Within LAK, a two-dimensional structure of Bi1 I1 O1 (uniaxial strain ε_xx = +2%, x ∥ shortest lattice vector) is found to have an ionization energy of 6.49 eV.
Within PBE+D3, CdI2-type MgBr2 in P-3m1 is found to have a lowest zone-center optical phonon frequency (negative if imaginary) of 92.07 cm^-1, a mean high-frequency relative permittivity of 3.400, a direction-averaged n(0) of 1.844 and a Δn (n_e − n_o) of -0.104.
Within SCAN, cubic Ga1 Te8 V4 in No. 216 is found to have a net magnetization of 0.54 μ_B/atom.
Within DFT (PBEsol), zinc-blende SiGe is found to have a ΔH_f of 0.02 eV/atom.
Within SCAN, α-MnTe in P63/mmc (+2.4% biaxial strain in the (0001) plane, other dimensions held) is found to have a net magnetization of 0.00 μ_B/atom.
Within PET-OMat-S (machine-learned potential), monoclinic Ge1 Se4 Sn1 in No. 14 (uniaxial strain ∥ [010]: +1.6%) is found to have an elastic strain energy of 0.716 meV atom⁻¹ and an applied uniaxial stress (σ > 0 for tension) of 0.531 GPa.
trigonal Al3 As1 P2 in No. 156 (biaxial ε_∥ = +1.6%, (0001) plane) was studied in SevenNet-0 (machine-learned potential), where its V/N equals 22.1 A^3/atom.
A15 Mo₃Pt was studied in DFT-LDA, where its ΔH_f equals -0.14 eV/atom.
Within GFN1-xTB (tight binding), Ru (biaxial ε_∥ = -0.8%, (101̄0) plane) is found to have a V/N of 13.9 A^3/atom. As measured, unstrained Ru (P63/mmc) has a volume of 13.55 Å³/atom (diffraction).
Within HSE06@PBE, rhombohedral Cl1 K1 Se3 in No. 160 is found to have a calculated minimum direct band gap of 1.960 eV.
rhombohedral KNbO₃ in No. 160 (uniaxial strain ∥ [112̄0]: -2%) was studied in CHGNet 0.3.0 (machine-learned potential), where its elastic strain energy equals 1.578 meV atom⁻¹ and its applied uniaxial stress (σ > 0 for tension) equals -0.899 GPa.
low cristobalite (SiO₂) was studied in DFT (PBEsol), where its lowest zone-center optical phonon frequency (negative if imaginary) equals 45.18 cm^-1, its mean high-frequency relative permittivity equals 2.254, its direction-averaged n(0) equals 1.501 and its Δn (n_e − n_o) equals -0.004. As measured, it has an electronic permittivity of 2.2 (along c), a refractive index of 1.487 (low-cristobalite, at 589 nm, 298 K, synthetic, mean index, white light, immersion) and a size of the birefringence of 0.003 (β-cristobalite (low), at 589 nm).
tetragonal Ba3 Si2 in No. 96 was studied in PBE+D3(BJ), where its CBM effective mass equals 1.48 m_e.
Within DFT (PBE), trigonal Ag1 Al1 Co1 in No. 156 (with the lattice vectors of CoCuAl) is found to have an unscreened plasma frequency along c of 5.390 eV, a mean ρ_0 × λ over crystal directions of 8.997 10⁻¹⁶ Ω m², an in-plane ρ_0 × λ (⊥ c) of 8.521 10⁻¹⁶ Ω m² and a ρ_0 × λ (∥ c) of 10.13 10⁻¹⁶ Ω m².
hexagonal Gd₂O₃ in No. 164 (biaxial ε_∥ = +1%, (0001) plane) was studied in r2SCAN meta-GGA, where its net magnetization equals 2.80 μ_B/atom.
Within DFT (PBE), monoclinic O8 Si1 Ti3 in No. 12 (biaxial ε_∥ = +2%, (001) plane) is found to have a calculated minimum direct band gap of 1.414 eV.
tetragonal Nb2 Se5 in No. 139 was studied in DFT (PBEsol), where its average DOS within approximately ±0.2 eV of the Fermi level equals 0.549 states/eV per atom.
Within rev-vdW-DF2, PtTe2 in P-3m1 (+2% biaxial strain in the (10-10) plane, other dimensions held) is found to have an average DOS within approximately ±0.2 eV of the Fermi level of 0.418 states/eV per atom, an elastic strain energy of 7.897 meV atom⁻¹ and a ⟨σ_∥⟩ (tension positive) of 2.255 GPa.
Within MACE-MPA-0 (machine-learned potential), monoclinic Hf2 Ni1 Si4 Ti1 in No. 6 is found to have a Hill shear modulus of 54.30 GPa, an E_Hill of 144.8 GPa, a VRH Poisson's ratio of 0.333, a longitudinal wave speed c_L in a polycrystal of 5.259 km s⁻¹, an isotropic aggregate V_S of 2.629 km s⁻¹ and a θ_D from the mean sound velocity of 354.3 K.
Within DFT (PBEsol), orthorhombic Nb1 Sb2 Ta1 in No. 44 is found to have a ΔH_f of -0.04 eV/atom.
Within WC, SrCaZr2O6 in P4/mmm is found to have a CBM effective mass of 0.49 m_e.
Within HSE06@PBE, monoclinic Cd2 S8 Se1 Te1 Zn8 in No. 6 (uniaxial strain ∥ [100]: +1.5%) is found to have a calculated minimum direct band gap of 1.477 eV.
Within PET-MAD-S 1.6 (machine-learned potential), trigonal C2 K2 Pd1 in No. 164 (remark: without LO-TO splitting) is found to have a highest phonon wavenumber at q = 0 (without LO–TO splitting) of 1820 cm^-1. In the lab, it shows a highest zone-centre phonon of 1850 cm⁻¹ (powder, Raman).
tetragonal WSi2 in I4/mmm was studied in DFT (PBE), where its density ρ equals 9.714 g/cc, its mean nearest-neighbour distance equals 2.613 Å, its length of lattice vector a equals 3.229 Å, its c lattice constant equals 7.869 Å and its shortest W nearest-neighbor distance equals 2.629 Å. In the lab, WSi2 (I4/mmm) shows a density of 9.87 g/cm³ (tetragonal, theoretical density) and a = 3.212, c = 7.88 Å (tetragonal).